Computed values

- Ba2LaSe4Y (space group P2/m, monoclinic): r²SCAN cell parameter a 7.563 Å, lattice parameter b 4.362 Å, lattice constant c 7.810 Å
- BiMg2O6P (space group Cmcm, orthorhombic): HSE cell parameter a 7.813 Å, lattice parameter b 11.99 Å, lattice constant c 5.277 Å
- Ag5Mg5Sr2 (space group Pmmm, orthorhombic): r²SCAN cell parameter a 4.649 Å, lattice parameter b 5.975 Å, lattice constant c 10.11 Å, density ρ 4.942 g/cm^3, average nearest-neighbour interatomic distance 2.944 Å, average distance from Sr to its 18 nearest neighbors 3.643 Å
- CdIn2O4 (cadmium indate) (space group I4_1/amd, tetragonal): r²SCAN cell parameter a 6.524 Å, lattice constant c 9.223 Å
- Pt2Al (space group Pnma): r²SCAN cell parameter a 5.416 Å, lattice parameter b 4.077 Å, lattice constant c 7.929 Å
- AuBi2Cs3Rb2 (space group R-3m, rhombohedral): r²SCAN cell parameter a 6.436 Å, lattice constant c 30.38 Å, density ρ 5.414 g/cm^3, average nearest-neighbour interatomic distance 3.437 Å, shortest nearest-neighbor distance 2.756 Å
- Ag2AsOF5 (space group Imm2), N substituting for O, 1 in 4: HSE cell parameter a 6.337 Å, lattice parameter b 7.819 Å, lattice constant c 6.606 Å, mean distance between the dopant and the closest atom 1.816 Å, volumetric strain based on volume per atom 0.747 %
- L12 Ir3Ta: r²SCAN cell parameter a 3.898 Å, density ρ 21.24 g/cm^3, average nearest-neighbour interatomic distance 2.756 Å, shortest nearest-neighbor distance 2.756 Å; vs experimental value: a = 3.886 Å (diffraction), density 20.6 g/cm³ (approximate)
- Ta5Pd2 (space group I4/mmm), Hf substituting for Ta (next to 5 Pd and 9 Ta), 1 in 25: r²SCAN cell parameter a 3.290 Å, lattice constant c 22.21 Å, mean distance between the dopant and its 14 nearest neighbours 3.022 Å, volumetric strain based on volume per atom 0.512 %
- Br2CY2 (space group R-3m, rhombohedral): HSE06+D3 cell parameter a 3.741 Å, lattice constant c 29.62 Å, density ρ 4.852 g/cm^3, average nearest-neighbour interatomic distance 2.674 Å, average interlayer distance d 9.875 Å; vs experimental value: a = 3.755, c = 29.125 Å (3-layer polytype)
- MgTe5Y4 (space group I4/m, tetragonal): r²SCAN cell parameter a 9.720 Å, lattice constant c 6.100 Å, density ρ 5.866 g/cm^3, average nearest-neighbour interatomic distance 2.986 Å, shortest nearest-neighbor distance 2.912 Å
- Cr3C2 (chrome carbide) (space group Cmcm, orthorhombic), substitutional W impurity at the Cr site (WCr) (site 1 of 2), substituted fraction x = 1/18: r²SCAN cell parameter a 2.815 Å, lattice parameter b 9.198 Å, lattice constant c 6.938 Å, mean distance between the dopant and its 4 nearest neighbours 2.055 Å, volumetric strain based on volume per atom 1.906 %
- V3FeGaSe8 (space group R3m): r²SCAN cell parameter a 7.221 Å, lattice constant c 17.74 Å
- L21 AlNbRu2, substitutional Bi impurity at the Nb site (BiNb), 25% Bi doping: r²SCAN cell parameter a 6.191 Å, mean distance between the dopant and its 8 nearest neighbours 2.704 Å, volumetric strain based on volume per atom 1.788 %
- S8Sn2TiZr (space group P2/m, monoclinic), substitutional Sb impurity at the S site (SbS) (next to 2 Sn and 1 Zr), substituted fraction x = 1/16: r2SCAN+D3(BJ) cell parameter a 6.538 Å, lattice parameter b 3.606 Å, lattice constant c 11.89 Å, mean distance between the dopant and its 3 nearest neighbours 2.640 Å, volumetric strain based on volume per atom 5.095 %
- Ir5Mo2Pt (space group Amm2, orthorhombic): r²SCAN cell parameter a 4.407 Å, lattice parameter b 5.527 Å, lattice constant c 9.531 Å
- AlInP2 (space group Pm, monoclinic), substitutional C impurity at the P site (CP) (site 1 of 6), substituted fraction x = 1/12: r²SCAN cell parameter a 6.908 Å, lattice parameter b 3.927 Å, lattice constant c 9.786 Å, mean distance between the dopant and its 4 nearest neighbours 2.172 Å, volumetric strain based on volume per atom -3.608 %
- Sr2Pd3InGe4 (space group C222), Sb substituting for Ge (site 2 of 3), 1 in 12: r²SCAN cell parameter a 6.205 Å, lattice parameter b 6.233 Å, lattice constant c 10.87 Å, mean distance between the dopant and its 4 nearest neighbours 2.657 Å, volumetric strain based on volume per atom 1.671 %
- Mo2Se8TaW (space group Imm2, orthorhombic), substitutional Nb impurity at the Mo site (NbMo), substituted fraction x = 1/4: r2SCAN+D3(BJ) cell parameter a 3.361 Å, lattice parameter b 25.72 Å, lattice constant c 5.823 Å, mean distance between the dopant and its 6 nearest neighbours 2.568 Å, volumetric strain based on volume per atom 0.716 %
- Cd6STe5 (space group P3m1, trigonal): r²SCAN cell parameter a 4.557 Å, lattice constant c 22.37 Å
- Zr2PtPdAl2 (space group P-6m2): r²SCAN cell parameter a 4.532 Å, lattice constant c 5.810 Å
- BaCu2P4 (space group Fddd, orthorhombic), substitutional O impurity at the P site (OP), substituted fraction x = 1/24: r²SCAN cell parameter a 5.456 Å, lattice parameter b 10.19 Å, lattice constant c 18.90 Å, mean distance between the dopant and its 4 nearest neighbours 2.448 Å, volumetric strain based on volume per atom -0.112 %
- Co2CuAl3 (space group P4/mmm): r²SCAN cell parameter a 2.822 Å, lattice constant c 8.878 Å, density ρ 6.160 g/cm^3, average nearest-neighbour interatomic distance 2.463 Å, shortest nearest-neighbor distance 2.441 Å
- Ge3SiSn3 (space group Cm, monoclinic): r²SCAN cell parameter a 14.11 Å, lattice parameter b 4.260 Å, lattice constant c 12.82 Å, cell angle beta (conventional cell) 95.98 deg